DFT results

1. Al2 Cu1 Ni1 [No. 123]: PET-OMat-S (machine-learned potential) shear modulus (Hill average) 55.81 GPa, Young's modulus (Hill average) 147.4 GPa, elastic constant C11 170.0 GPa, elastic constant C12 123.2 GPa, elastic constant C13 121.0 GPa, elastic constant C33 163.5 GPa
2. Al2 Ga2 Sr1 [No. 164]: DFT-r2SCAN bulk modulus 48 GPa
3. CuAu-ordered GaAlN2 [P-4m2]: DFT-PBEsol bulk modulus 196 GPa
4. hcp osmium: DFT-PBE density of states within about 0.2 eV of the Fermi level 0.617 states/eV per atom, mean Fermi velocity 7.714 10⁵ m/s, shear modulus (Hill average) 259.8 GPa, Young's modulus (Hill average) 642.8 GPa, elastic constant C11 740.0 GPa, elastic constant C12 231.4 GPa; vs measured: shear modulus 275.2 GPa (single crystal, Hill average of measured single-crystal constants), Young's modulus 675.2 GPa (single crystal, Hill average of measured single-crystal constants), C11 749.5 GPa (single crystal, 300 K), C12 229.9 GPa (single crystal, 300 K)
5. marcasite-type ruthenium diarsenide, under an applied pressure of 6 GPa: GW (G0W0 from PBEsol) theoretical band gap 0.79 eV; vs measured: RuAs2 (Pnnm) at ambient pressure: band gap 0.69 eV (powder, temperature-dependent resistivity)
6. YAg2Sn [Fm-3m]: PET-OMAD-S (machine-learned potential) lowest optical phonon at the zone centre (negative if imaginary) 95.63 cm⁻¹
7. YNiSb [F-43m]: PBEsol+SOC theoretical smallest direct gap 1.181 eV
8. TiNbC2 [I41/amd]: PET-OMAD-S (machine-learned potential) (remark: without LO-TO splitting) top optical phonon 618 cm-1
9. NaCl-type potassium bromide: DFT-PBE theoretical smallest direct gap 4.314 eV; vs measured: band gap 7.4 eV
10. CsCl-type ScAg: LAK bulk modulus 81 GPa
11. AlBN2 [P-4m2], -2% biaxial strain in the (110) plane: DFT-PBE hole mass (harmonic mean over directions) 0.713 m_e
12. Cd1 Mg1 S1 Se1 [No. 156]: DFT-PBEsol shear modulus (Hill average) 15.70 GPa, Young's modulus (Hill average) 42.96 GPa, elastic constant C11 76.91 GPa, elastic constant C12 46.31 GPa, elastic constant C13 39.79 GPa
13. MgHg2Te3 [P3m1]: DFT-r2SCAN (remark: doubtful: it includes the strain energy of another functional's geometry) energy of formation -0.49 eV/atom
14. rock-salt SrSe [Fm-3m], +0.75% uniaxial strain along [001]: WC theoretical band gap 2.05 eV; vs measured: unstrained SrSe (Fm-3m): band gap 3.81 eV (single crystal, optical spectra)
15. Cu1 Ga1 [No. 156]: DFT-PBEsol density 7.995 g/cm³, mean distance to the nearest neighbour 2.530 Å, lattice constant a 2.775 Å, lattice constant c 8.302 Å, mean distance from the Ga site to its 12 nearest neighbours 2.747 Å
16. Nb1 W4 [No. 166]: PET-OMAD-S (machine-learned potential) energy of formation -0.03 eV/atom
17. 9R lithium metal [No. 166]: DFT-PBEsol volume 20.1 Å³/atom; vs measured: volume 21.06 Å³/atom (20 K, diffraction)
18. Cu1 In2 Rh1 [No. 123]: DFT-PBEsol energy of formation -0.16 eV/atom
19. griceite (lithium fluoride), under an applied pressure of 3 GPa: DFT-PBEsol volume 7.7 Å³/atom; vs measured: LiF (Fm-3m) at ambient pressure: volume 8.17 Å³/atom (diffraction)
20. Mg2HgSSe2 [I-4m2], on the lattice of Cd2HgSSe2: HSE06@PBE theoretical band gap 1.80 eV
21. B2 MgAg [No. 221], in the MgHg lattice: DFT (LDA) density of states within about 0.2 eV of the Fermi level 0.295 states/eV per atom, mean Fermi velocity 12.51 10⁵ m/s
22. sodium telluride (Na2Te) [No. 225]: PET-MAD-S 1.6 (machine-learned potential) volume 32.0 Å³/atom; vs measured: volume 32.42 Å³/atom (diffraction)
23. rock-salt TiN [Fm-3m]: GFN1-xTB (tight binding) (remark: without LO-TO splitting) top optical phonon 286 cm-1
24. cubic rubidium selenide, under an applied pressure of 0.5 GPa: PBEsol+D3+SOC hole mass (harmonic mean over directions) 2.348 m_e
25. Hf2Ge [I4/mcm], +1.5% biaxial strain in the (001) plane: DFT-r2SCAN density of states within about 0.2 eV of the Fermi level 0.358 states/eV per atom, mean in-plane stress, positive in tension 4.105 GPa
26. C1 Hf1 N1 Ti1 [No. 123]: PET-OMat-S (machine-learned potential) (remark: without LO-TO splitting) top optical phonon 638 cm-1
27. rock-salt zirconium monocarbide: PET-OMAD-S (machine-learned potential) (remark: without LO-TO splitting) top optical phonon 399 cm-1; vs measured: zone-centre TO phonon 13 THz (zone-centre optical mode, TO and LO not distinguished)
28. Ag1 Pt2 Ti1 [No. 187], in the TiAgAl2 lattice: DFT-r2SCAN density of states within about 0.2 eV of the Fermi level 0.562 states/eV per atom, mean Fermi velocity 5.867 10⁵ m/s, spin polarisation near the Fermi level 8.44 %, largest spin moment on one atom 0.605 μB
29. half-Heusler lithium zinc nitride: DFT-PBEsol lowest optical phonon at the zone centre (negative if imaginary) 340.6 cm⁻¹, mean lattice thermal conductivity at 300 K 15.20 W/(m K), mean lattice thermal conductivity at 300 K with a single isotope of each element 18.03 W/(m K)
30. magnesium plumbide (Mg2Pb) [No. 225]: DFT (LDA) density of states within about 0.2 eV of the Fermi level 0.076 states/eV per atom
31. palladium (Pd) [No. 225]: PET-MAD-S 1.6 (machine-learned potential) volume 14.9 Å³/atom; vs measured: volume 14.71 Å³/atom (diffraction)
32. Lu1 Pt1 Sb1 [No. 216], in the LuNiSb lattice: mBJ theoretical smallest direct gap 1.398 eV